According to PET-MAD-S 1.6 (machine-learned potential), VMoGe4 in No. 67 (superlattice with a 2 + 2 repeat) has a bulk elastic modulus of 148 GPa.

According to PET-MAD-S 1.6 (machine-learned potential), Nb5Cu in Cmmm has a bulk elastic modulus of 143 GPa.

At the r2SCAN+D3(BJ) level, TaPtSe4 in No. 164 (superlattice with a 2 + 2 repeat) shows a bulk elastic modulus of 42 GPa.

At the r2SCAN level, BaSi2 in No. 191 (remark: doubtful: differences from other cells or methods may come from unequal k-meshes, smearings or other settings) shows a bulk elastic modulus of 55 GPa. Experimentally, BaSi2 (Pnma) has a bulk modulus of 27.9 GPa.

According to PET-OMAD-S (machine-learned potential), CdHgAs2P2 in C2 (1 + 1 superlattice) has a bulk elastic modulus of 43 GPa.

At the SevenNet-0 (machine-learned potential) level, Hf2Cu3 in No. 129 shows a bulk elastic modulus of 140 GPa.

According to r2SCAN, NbAs in No. 109 has a bulk elastic modulus of 171 GPa. Experiment gives it a bulk modulus of 179.6 GPa (tetragonal, powder, 300 K, high-pressure XRD).

At the PET-OMat-S (machine-learned potential) level, VWC2 in No. 44 shows a bulk elastic modulus of 331 GPa.

According to r2SCAN, TiNbAl2 in P4/mmm (3 + 3 superlattice) has a bulk elastic modulus of 138 GPa.

At the LDA level, tiemannite (HgSe) shows a bulk elastic modulus of 58 GPa. Experimentally, it has a bulk modulus of 50 GPa (zincblende).

According to PET-OMAD-S (machine-learned potential), Ba4ZnCd in No. 123 (superlattice with a 1 + 1 repeat) has a bulk elastic modulus of 14 GPa.

According to MACE-MPA-0 (machine-learned potential), Ta6RhSb in P-4m2 (2 + 2 superlattice) has a bulk elastic modulus of 254 GPa.

According to EAM (force field), Pd4Au in No. 71 has a bulk elastic modulus of 184 GPa.

At the MACE-MPA-0 (machine-learned potential) level, GdLuTi4Ir4 in No. 129 (superlattice with a 2 + 2 repeat) shows a bulk elastic modulus of 134 GPa.

According to MEAM (force field), Mn3Co in No. 59 has a bulk elastic modulus of 155 GPa.

According to HSE06, NaLaNiCuAs2 in No. 187 (superlattice with a 2 + 2 repeat) has a bulk elastic modulus of 53 GPa.

At the MACE-MPA-0 (machine-learned potential) level, Mg2Ag3In in No. 164 shows a bulk elastic modulus of 60 GPa.

At the MACE-MPA-0 (machine-learned potential) level, Pd2CuNiIn4Bi2 in No. 156 (superlattice with a 1 + 1 repeat) shows a bulk elastic modulus of 69 GPa.

At the optB88-vdW level, PdTe2 in No. 164 shows a bulk elastic modulus of 51 GPa. As measured, PdTe2 (P-3m1) has a bulk modulus of 62.9 GPa (trigonal layered CdI2-type, powder, 300 K, high-pressure XRD).

According to PET-OMat-S (machine-learned potential), Li4ReWS6 in No. 155 (superlattice with a 2 + 2 repeat) has a bulk elastic modulus of 83 GPa.

At the PET-OMat-S (machine-learned potential) level, CrCoCuIn in No. 129 (superlattice with a 1 + 1 repeat) shows a bulk elastic modulus of 109 GPa.

At the MACE-MPA-0 (machine-learned potential) level, PtAuAg2 in No. 160 shows a bulk elastic modulus of 128 GPa.

According to MACE-MPA-0 (machine-learned potential), NpAlGa in No. 191 (superlattice with a 1 + 1 repeat) has a bulk elastic modulus of 70 GPa.

At the r2SCAN level, Sc2AlGaN4 in No. 6 (superlattice with a 1 + 1 repeat) shows a bulk elastic modulus of 163 GPa.

At the EAM (force field) level, TaAgCu2 in No. 139 shows a bulk elastic modulus of 120 GPa.

At the MACE-MPA-0 (machine-learned potential) level, Pd3Pt3Cu4 in No. 13 (superlattice with a 2 + 2 repeat) shows a bulk elastic modulus of 173 GPa.

According to PET-MAD-S 1.6 (machine-learned potential), BaSrCu2Ge4 in No. 38 (superlattice with a 1 + 1 repeat) has a bulk elastic modulus of 64 GPa.

At the MACE-MPA-0 (machine-learned potential) level, Co6AlGa in No. 129 (superlattice with a 2 + 2 repeat) shows a bulk elastic modulus of 172 GPa.

According to Stillinger-Weber (force field), Cd2SeS in No. 156 (superlattice with a 1 + 1 repeat) has a bulk elastic modulus of 57 GPa.

At the SevenNet-0 (machine-learned potential) level, Zr2CoNiGe2 in No. 26 (superlattice with a 1 + 1 repeat) shows a bulk elastic modulus of 156 GPa.

According to EAM (force field), CoPtNi in No. 187 has a bulk elastic modulus of 236 GPa.

At the r2SCAN level, Bi2O3 in P-3m1 shows a bulk elastic modulus of 128 GPa. When Bi2O3 (alpha, monoclinic, P21/c) is measured, the bulk modulus is 85.4 GPa (powder, 300 K, high-pressure synchrotron XRD).